C6H4BF3O2 (space group P-1) was studied in r²SCAN+rVV10, where its mean atomic volume equals 9.9 A^3/atom. As measured, C6H4BF3O2 (P-1) has a volume of 10.63 Å³/atom (100 K, diffraction). Within r²SCAN+U, CsF8H2W (space group P-1, no. 2) is found to have a mean atomic volume of 16.6 A^3/atom. Within r²SCAN, CuGe4Pd3Y2 (space group P-4m2, no. 115) is found to have a mean atomic volume of 18.0 A^3/atom. Within r²SCAN, Ni6Si2Yb3 (space group Im-3m, no. 229) is found to have a mean atomic volume of 14.8 A^3/atom. Within r²SCAN, Ca2Ga4Rh5 (space group Fmmm, no. 69) is found to have a mean atomic volume of 18.2 A^3/atom. MoTi2V (space group Fm-3m, no. 225) was studied in r²SCAN, where its mean atomic volume equals 15.9 A^3/atom. Within r²SCAN, Zr6Co2N (space group P21/c) is found to have a mean atomic volume of 18.1 A^3/atom. B4NbSc (space group P6/mmm, no. 191) was studied in r²SCAN, where its mean atomic volume equals 9.5 A^3/atom. HfCoIrGa (space group F-43m) was studied in r²SCAN, where its mean atomic volume equals 14.8 A^3/atom. Within r²SCAN, GaTi2W (space group P4/mmm, no. 123) is found to have a mean atomic volume of 15.8 A^3/atom. Within r²SCAN, Er2Pd2In (space group P4/mbm) is found to have a mean atomic volume of 21.2 A^3/atom. Within r²SCAN, Ti6TaIn (space group R-3m) is found to have a mean atomic volume of 18.2 A^3/atom. Zr2PtGe2 (space group P4/mbm) was studied in r²SCAN, where its mean atomic volume equals 17.8 A^3/atom. Within r²SCAN, Sc5Al3C4 (space group P4/mbm) is found to have a mean atomic volume of 14.6 A^3/atom. Within r²SCAN, La4ZrSn3 (space group I4/mcm) is found to have a mean atomic volume of 30.2 A^3/atom. MnO2Se2Y2 (space group Cmc2_1, no. 36) was studied in r²SCAN, where its mean atomic volume equals 18.4 A^3/atom.